Ni (Fm-3m) by optB86b-vdW => volume 10.6 Å³/atom [expt.: volume 10.94 Å³/atom (diffraction)]
orthorhombic MgAgP (Pnma, #62), +3% biaxial strain parallel to (001), zero out-of-plane strain by CHGNet 0.3.0+D3(BJ) (machine-learned potential) (remark: without LO-TO splitting) => highest zone-center phonon 264 cm-1